First-principles data

Q: What does DFT (LDA) give for La1 Ni1 Si1 in I41md, No. 109 (at a (001) biaxial strain of -1.5%, indices referred to the ordered structure's axes)?
A: The D(E) averaged from about 0.4 eV below to about 0.4 eV above EF is 0.784 states/eV per atom.

Task: estimate the DFT-PBEsol result for a Bi-on-Ge substitution (Bi_Ge) (7-fold site) in Ge2 Pt3 in Cmcm, No. 63 (x_Bi = 8.33%).
Answer: a-axis lattice constant 3.489 Å, lattice parameter b 12.34 Å, lattice parameter c 7.612 Å, ⟨d⟩ from the doped site to its 7 NNs 2.728 Å and volume change per atom 2.484 %

Task: estimate the DFT-PBE result for Lu1 Ru1 S2 in R-3m, No. 166.
Answer: atomic volume 16.7 Å3/atom

Task: estimate the DFT-r2SCAN result for a free-standing 2D crystal of silicon phosphide (SiP).
Answer: ionization potential (IP) 6.03 eV

Task: estimate the DFT-PBE result for a neutral vacancy on the I sublattice (V_I) in CsCl-type cesium iodide (cesium-rich, 32 atoms/cell).
Answer: defect formation enthalpy ΔHf 0.35 eV

Q: What does HSE06@PBE give for a neutral vacancy on the S sublattice (V_S) in a sheet of tungsten disulphide (WS2) (36 atoms per supercell)?
A: The electron affinity (EA) is 4.02 eV.

Q: What does PBE+D3(BJ) give for W substituting for Nb in SbNbS4 in P-6m2 (1 in 4)?
A: The substitutional energy is 1.00 eV.

Task: estimate the DFT-PBEsol result for neutral Cu at an interstitial site (Cu_i) in sinoite (disilicon dinitride oxide) (30 atoms per supercell).
Answer: M_tot per cell 0.925 μ_B and max. atomic spin moment ms 0.257 μ_B

Task: estimate the HSE06@PBE result for the (100) surface of rutile GeO2 in P42/mnm (20.1 Å film).
Answer: electron affinity (EA) 6.40 eV

Q: What does DFT-PBE give for a neutral In vacancy (site 4 of 4) in Al2In2GaP5 in Pm (40-atom cell) (remark: doubtful: the moment doesn't fit the electron count, so bands are partly filled on this k-mesh)?
A: The M_tot per cell is 0.565 μ_B and the max. atomic spin moment ms is 0.089 μ_B.

Q: What does DFT-PBEsol give for the (11-20) surface plane of C2 Si1 W1 in R3m, No. 160 (film thickness 4.6 Å)?
A: The D(E) averaged from about 0.2 eV below to about 0.2 eV above EF is 0.441 states/eV per atom.

Task: estimate the MACE-MPA-0 (machine-learned potential) result for a neutral vacancy on the W sublattice (V_W) (site 1 of 4) in Se1 Te7 W4 in Pm, No. 6 (pure-element reservoirs, 24-atom supercell) (remark: doubtful: it includes the strain energy of another functional's geometry).
Answer: defect formation enthalpy ΔHf 1.31 eV

Task: estimate the DFT (LDA) result for cobalt disilicide (CoSi2) in R-3m, No. 166 (with -2.25% equibiaxial strain applied parallel to (111)).
Answer: D(E) averaged from about 0.4 eV below to about 0.4 eV above EF 0.341 states/eV per atom

Q: What does revPBE+D3(BJ) give for the (11-20) surface plane of Cd1 Mg1 Se2 in R3m, No. 160 (film thickness 6.4 Å)?
A: The calculated Eg^dir is 2.154 eV.

Task: estimate the DFT-PBE result for 1T-TaS2 in P-3m1 (remark: doubtful: it includes the strain energy of another functional's geometry).
Answer: enthalpy of formation -1.02 eV per atom
In experiments on TaS2 (P63/mmc), the formation enthalpy is -354 kJ/mol (powder, Kubaschewski's thermochemical tables).

Task: estimate the PBE+D3(BJ) result for a free-standing 2D crystal of Bi1 Sb1 Te3 in P2/m, No. 10 (2-layer slab).
Answer: ionization potential (IP) 4.78 eV

Q: What does MEAM (force field) give for Co6 Fe4 Mn5 Ni1 in Fmmm, No. 69?
A: The VRH shear modulus G is 62.55 GPa, the E_Hill is 168.6 GPa, the highest Γ-point phonon frequency of the simulation cell is 275.1 cm^-1, the energy of mixing ΔE_mix (reference states: Fe2Co3Ni3 and Fe2Co3Mn3, both in space group Pmmm) is -8.694 meV per atom, the Poisson's ratio (Hill) is 0.347 and the longitudinal sound velocity vl (polycrystalline) is 5.715 km/s.

Task: estimate the DFT-r2SCAN result for the (001) surface plane of FeB-type titanium monosilicide (film thickness 7.4 Å).
Answer: workfunction 4.11 eV

Task: estimate the PET-MAD-S 1.6 (machine-learned potential) result for a neutral Al antisite on the Sc site (Al_Sc) (site 1 of 2) in Al2 N5 Sc3 in C2/m, No. 12 (pure-element reservoirs, 30-atom supercell).
Answer: defect formation enthalpy ΔHf 1.67 eV

Q: What does DFT-PBE give for As2 O1 Si2 in Cmc21, No. 36?
A: The calculated VBM–CBM gap is 1.06 eV.

Task: estimate the SevenNet-0 (machine-learned potential) result for the (010) surface plane of C1 Ge3 Si3 Sn1 in Cm, No. 8 (film thickness 7.7 Å).
Answer: surface energy per unit area 0.68 J m⁻²

Q: What does DFT-PBE give for the (101) surface plane of ThCr2Si2-type Ba-122 (film thickness 11.3 Å) (remark: doubtful)?
A: The D(E) averaged from about 0.2 eV below to about 0.2 eV above EF is 1.170 states/eV per atom.

Task: estimate the DFT-PBE result for a neutral C vacancy (3-fold site) in TaSi3C2Ge2 in Pm (32-atom cell).
Answer: D(E) averaged from about 0.4 eV below to about 0.4 eV above EF 0.248 states/eV per atom

Q: What does MACE-MPA-0 (machine-learned potential) give for a neutral Si-on-Ge antisite in SiGe in Pmma (32-atom cell, Si-rich)?
A: The defect formation enthalpy ΔHf is 0.03 eV.